First-principles data

According to DFT-r2SCAN, UIr2 in Fd-3m (remark: doubtful) has a volume of 17.8 Å³ per atom. Experimentally, it has a volume of 17.64 Å³/atom (diffraction).
According to DFT-PBEsol, hexagonal TiIrGe in #187 has a volume of 14.7 Å³ per atom.
At the DFT-r2SCAN level, orthorhombic NbW in #38 (-0.8% axial strain in the [001] direction) shows a volume of 16.8 Å³ per atom.
At the DFT-PBEsol level, rhombohedral Cu5Ge in #155 (-0.75% axial strain in the [11-20] direction) shows a volume of 11.8 Å³ per atom.